AM05 gives Ca3FeN3 (space group P63/m) (+0.5% biaxial strain in the (0001) plane) a total magnetic moment per atom of 0.00 Bohr magnetons per atom.
rVV10 gives FeBr3 (space group R-3) (-2.4% biaxial strain in the (0001) plane) a total magnetic moment per atom of 0.00 Bohr magnetons per atom.
WC predicts that C1b MnPtSn has a total magnetic moment per atom of 1.18 Bohr magnetons per atom. Experiment gives it a saturation moment per atom of 1.17 μB (ground state).
r2SCAN gives Cs3K3MnO4 (space group P63mc) a total magnetic moment per atom of 0.46 Bohr magnetons per atom.
r2SCAN predicts that 3C-barium ruthenium trioxide has a total magnetic moment per atom of 0.46 Bohr magnetons per atom. In experiments on BaRuO3 (Pm-3m), the saturation moment per atom is 0.16 μB (3C cubic perovskite).
LAK gives MoFeIr2B2 (space group Pmn21) (+2% biaxial strain in the (010) plane) a total magnetic moment per atom of 0.39 Bohr magnetons per atom.
PBE+U gives Na2AgNiF6 (space group P21/c) a total magnetic moment per atom of 0.10 Bohr magnetons per atom.
PBE+U gives Eu$_3$Ge$_2$Pd$_4$Si$_2$ (space group Immm) a total magnetic moment per atom of 1.95 Bohr magnetons per atom.
r2SCAN predicts that F$_{12}$MgMn$_3$Rb$_4$ (space group Im$\bar{3}$m) has a total magnetic moment per atom of 0.25 Bohr magnetons per atom.
PBEsol gives CdMnTe$_2$ (space group Cm) (under uniaxial strain of +3.6% in the [010] direction, other dimensions fixed) a total magnetic moment per atom of 0.00 Bohr magnetons per atom.
r2SCAN gives Fe$_8$MnO$_{16}$Zn$_3$ (space group P$\bar{4}$m2) a total magnetic moment per atom of 1.25 Bohr magnetons per atom.
PBEsol predicts that α-NaFeO2 (space group R-3m) (remark: not the ground state) has a total magnetic moment per atom of 1.23 Bohr magnetons per atom. Measurements on NaFeO2 (R-3m) find a saturation moment per atom of 1.25 μB (in a saturating field, pulsed-field magnetization to 25 T).